V6AlSn (Amm2) by LDA => volume 13.8 Å³/atom
monoclinic Ba2Cu2SSeTe (Cm) by PBEsol (remark: doubtful) => mean electronic relative permittivity 9.091, long-wavelength refractive index (mean over directions) 3.015
rhombohedral NbO12Y6 (R-3) by r2SCAN => lowest optical phonon at the zone centre (negative if imaginary) 121.6 cm⁻¹
tetragonal InSr4Zn (P4/mmm) by PBEsol => lowest optical phonon at the zone centre (negative if imaginary) 35.51 cm⁻¹, resistivity from phonons at 300 K (in the basal plane) 34.21 μΩ cm, resistivity from phonons at 300 K (along c) 36.56 μΩ cm, electron-phonon coupling constant λ 0.279, electrons' mean free path at 300 K 7.358 nm
rhombohedral ILi2O6Y (R-3) by r2SCAN => lowest optical phonon at the zone centre (negative if imaginary) 161.9 cm⁻¹, mean electronic relative permittivity 3.397, long-wavelength refractive index (mean over directions) 1.843, birefringence (extraordinary less ordinary index) 0.029
orthorhombic BaCaCdTe3 (Cmcm) by PBEsol (remark: without LO-TO splitting) => top optical phonon 189 cm-1
cubic GeH6K2 (Fm-3m), on the lattice of K2SiH6 by r2SCAN0 => calculated band gap 2.90 eV
orthorhombic ordered Mg0.25Hg0.75S0.5Se0.5 (Fmm2) by HSE06 => calculated smallest direct gap 1.001 eV
triclinic ordered NaCd0.5Zn1.5Al0.5Ga0.5O4 (P1) by PBEsol => volume 12.7 Å³/atom
Rh2Co3Ni (C2/m), +1% uniaxial strain along [001] by LDA => density of states within about 0.2 eV of the Fermi level 1.508 states/eV per atom, spin polarisation near the Fermi level -16.96 %, largest spin moment on one atom 1.716 μB
tetragonal Al3As2CuTe2 (P-4m2) by SevenNet-l3i5 (machine-learned potential) => lowest optical phonon at the zone centre (negative if imaginary) 52.50 cm⁻¹
tetragonal BaLaNa2 (P4/mmm) by PBEsol => density of states within about 0.2 eV of the Fermi level 1.316 states/eV per atom, elastic constant C11 25.18 GPa, elastic constant C12 2.19 GPa, elastic constant C13 8.36 GPa, elastic constant C33 20.22 GPa, elastic constant C44 8.04 GPa
tetragonal AlAu5Hf (P4/mmm) by r2SCAN => energy of formation -0.32 eV/atom
CaZrN2 (R-3m) by r2SCAN => lattice constant a 3.314 Å, lattice constant c 16.82 Å, density 4.961 g/cm³, mean distance to the nearest neighbour 2.318 Å, shortest distance from N to its first shell of neighbours 2.259 Å, longest distance from N to its first shell of neighbours 2.495 Å
Ga2Al3N5 (R3m) by M06 => calculated band gap 5.00 eV; vs observed: Al0.6Ga0.4N (alloy, wurtzite, P63mc): band gap = 4.72 eV (film, 295 K, optical transmission)
triclinic ordered BaAl1.5Ga0.5O4 (P1) by HSE06 => calculated band gap 5.46 eV
triclinic ordered Mg0.5Cd0.5AgScTe3 (P1) by LDA (remark: doubtful: it includes the strain energy of another functional's geometry) => energy of formation -0.56 eV/atom
In3Al3P5As (P3m1) by HSE12 => calculated smallest direct gap 1.910 eV
trigonal ordered Ga0.75Al0.25As0.25Sb0.75 (P3m1), -3% uniaxial strain along [11-20] by PBEsol => volume 26.8 Å³/atom
orthorhombic CTaV2 (Cmcm) by r2SCAN (remark: without LO-TO splitting) => top optical phonon 575 cm-1
monoclinic CdFO2Sb (P21/m) by r2SCAN+D3(BJ) => energy of formation -1.73 eV/atom
tetragonal Mo4N4Zr (I4/m) by HSE06 => calculated band gap 0.00 eV
tetragonal AgGaGe2Sr (I-4m2) by OFR2 => volume 21.2 Å³/atom
monoclinic BrI3MgV (C2/m) by HSE06+D3(BJ) => net moment 0.50 μB/atom
tetragonal copper nitroprusside (C5CuFeN6O) by HSE06 => lowest optical phonon at the zone centre (negative if imaginary) 33.90 cm⁻¹
rhombohedral CaHgSe2 (R-3m) by DD-PBE0 => calculated smallest direct gap 1.334 eV
monoclinic CO3Zr4 (P2/m) by HSE06 => energy of formation -2.18 eV/atom
monoclinic ordered Mg0.25Cd0.75S0.5Te0.5 (Cm) by r2SCAN => mean electron mass 0.15 m_e
NaICl2 (P63/mmc) by MACE-MPA-0 (machine-learned potential) => energy of formation -1.14 eV/atom
rhombohedral LiN2Ta (R-3m) by rSCAN => mean electron mass 0.53 m_e
monoclinic C4Ca3Rh (C2/m) by PBEsol => lowest optical phonon at the zone centre (negative if imaginary) 65.96 cm⁻¹
hexagonal Co4FeMn (P6/mmm), +2.4% uniaxial strain along [0001] by MEAM (force field) => volume 11.5 Å³/atom